DFT results

Ga5InP3As3 [P3m1, #156] by PBEsol (remark: without LO-TO splitting) → ω_max(Γ) 365 cm⁻¹
MnAgZnIn [P4mm], -0.75% uniaxial strain along [110] by PBEsol (remark: doubtful: it relaxed to a cell whose proportions differ from the given one's by over 8%; without LO-TO splitting) → ω_max(Γ) 218 cm⁻¹
CdAs2 (cadmium diarsenide) [I4122, #98], ε_[110] = -0.75%, uniaxial by PET-OMat-S (machine-learned potential) (remark: without LO-TO splitting) → ω_max(Γ) 243 cm⁻¹
antiperovskite InLa3O [Pm-3m, #221], 1.5 GPa by r2SCAN (remark: without LO-TO splitting) → ω_max(Γ) 346 cm⁻¹
alpha-cristobalite-like carbon dioxide by r2SCAN (remark: without LO-TO splitting) → ω_max(Γ) 1265 cm⁻¹ [observed: CO2 (alpha-CO2 (cubic), Pa-3): highest zone-centre phonon 2344 cm⁻¹ (film, 65 K, infrared transmission spectroscopy)]
GaPtCoTi [I-4m2, #119], 4 GPa by PBEsol (remark: without LO-TO splitting) → ω_max(Γ) 296 cm⁻¹
GaYCO [R-3m, #166] by PBEsol (remark: without LO-TO splitting) → ω_max(Γ) 649 cm⁻¹
YLiRb2F6 [Fm-3m, #225] by r2SCAN (remark: without LO-TO splitting) → ω_max(Γ) 487 cm⁻¹
ZrNb3Al2C2 [P3m1] by PBEsol (remark: without LO-TO splitting) → ω_max(Γ) 642 cm⁻¹
SnZn2GeP4 [I-4, #82] by MACE-MPA-0 (machine-learned potential) (remark: without LO-TO splitting) → ω_max(Γ) 335 cm⁻¹
GaIn3N3Sb [Pmm2, #25] by MACE-MPA-0 (machine-learned potential) (remark: without LO-TO splitting) → ω_max(Γ) 518 cm⁻¹
In2Mg2Ba [I4/mmm, #139], constrained to the BaMg2Au2 lattice by HSE06 (remark: without LO-TO splitting) → ω_max(Γ) 262 cm⁻¹